Calculated properties

MnCoAs₂(011̄1) surface (space group P3̄m1) | r2SCAN | E_vac − EF 4.79 eV
NbAu₃ (space group I4/mmm) | r2SCAN | total magnetic moment per atom 0.00 μB/atom
YTiSi (space group P4/nmm) | r2SCAN | ρ_calc 4.41 g/cc | energy relative to competing phases -34 meV per atom | cohesive energy Ec 5.23 eV per atom | DOS at the Fermi level 0.40 per eV per atom
L21 Pd₂HfSn(110) surface | PBEsol | γ_surf 1.46 J m-2
Ta₂O₅ (space group P2/m) | r2SCAN | volume per atom 13.3 Å³ per atom [observed: Ta2O5 (Pmmm): volume = 12.73 Å³/atom (diffraction)]
MnO(100) surface (space group I4̄m2), on: cation | r2SCAN+U | adsorption energy for CO bound to a cationic metal or metalloid centre -0.55 eV
La₇Nb(111) surface (space group Fm3̄m) | r2SCAN (remark: on the La3Nb side of (111), C next to La, H to La and Nb) | adsorption energy ΔE_ads of CH₄ dissociated into neighboring fragments, calculated with r2SCAN -0.86 eV
SrRhGe₃ (space group Cmmm) | r2SCAN | modulus of rigidity (G) 40 GPa | modulus of elasticity in tension 103 GPa
Ca3Ga2Ge4O14 (space group P321) | G0W0 with spin-orbit coupling | computed band gap 5.52 eV
Mn3Fe10Au3N14 (space group R-3m) | r2SCAN | volume per atom 10.9 Å³ per atom
SrPbTe₂(001) surface (space group P4/mmm) | r2SCAN+rVV10 | γ_surf 0.40 J m-2
Gd₂MgGeO₆(112) surface (space group P2₁/c) | r2SCAN | γ_surf 1.40 J m-2
antiperovskite Ca₃AuN | r2SCAN | volume per atom 22.2 Å³ per atom [observed: volume = 22.42 Å³/atom (diffraction)]
KMo₃Se₃ (space group P6₃/m) | HSE06 | computed band gap 0.00 eV
VMoO₅ (space group P4/n) | r2SCAN+U+rVV10 | modulus of rigidity (G) 37 GPa | modulus of elasticity in tension 83 GPa
Mo₃GaSi₅ (space group Fmm2) | r2SCAN | total magnetic moment per atom 0.00 μB/atom
PbSbTeSeI (space group R3̄m) | r2SCAN+rVV10 | total magnetic moment per atom 0.00 μB/atom
NbRh₃(0001) surface (space group P6₃/mmc) | r2SCAN | γ_surf 2.51 J m-2
HfPSe (space group P4/nmm) | r2SCAN | ρ_calc 7.95 g/cc | energy relative to competing phases 90 meV per atom | cohesive energy Ec 5.29 eV per atom | DOS at the Fermi level 0.24 per eV per atom
CuW₃Mo₃O₁₈ (space group P3) | r2SCAN | volume per atom 14.6 Å³ per atom
CuNi₄₀IrTe₃₂(001) surface (space group Pm) | r2SCAN | adsorption energy E_ads of H at the r2SCAN level -0.44 eV | adsorption energy E_ads of S at the r2SCAN level 0.35 eV | r2SCAN adsorption energy of H relative to that of S -0.79 eV
RbSc₃Zr₂N₆ (space group P3̄m1) | r2SCAN | formation energy from the elements -1.83 eV per atom
La₂AcAl₂N₃ (space group I4/mmm) | r2SCAN | B0 106 GPa
CdMnTe2 (space group P-4m2), neutral Te vacancy, Te-rich | r2SCAN+rVV10 | ΔEf 3.13 eV
Rb₃Sr₅Ru₄MoRe₃O₃₂ (space group P4̄) | HSE06 | computed Eg^dir 2.30 eV
Nb₄ZnC₂ (space group P6₃/mmc) | r2SCAN | volume per atom 14.4 Å³ per atom
CaTe (space group P63/mmc) | r2SCAN+rVV10 | B0 42 GPa [observed: CaTe (Fm-3m): bulk modulus = 42 GPa (powder)]
Hg₃Bi₂Sb₂ (space group R3̄m) | r2SCAN+D4 | volume per atom 30.5 Å³ per atom
Ni₁₁Pd₆Au₄(001) surface (space group C2/m) | RPBE (remark: on (001), next to Au and Ni) | dissociative chemisorption energy of O₂ with fragments on neighbouring sites at the RPBE level -0.02 eV
Ba₂MgH₂Se₂ (space group I4/mmm) | HSE06 | computed band gap 3.09 eV
ordered Hf₀.₅Ti₀.₅O₂ (space group P2/c) | r2SCAN | ρ_calc 7.67 g/cc | energy relative to competing phases 17 meV per atom | cohesive energy Ec 7.28 eV per atom [observed: Hf0.5Ti0.5O2 (Pbcn): density = 7.21 g/cm³]
TlSbO₂ (space group Cc) | r2SCAN+rVV10 | ρ_calc 7.45 g/cc | energy relative to competing phases 33 meV per atom | cohesive energy Ec 3.90 eV per atom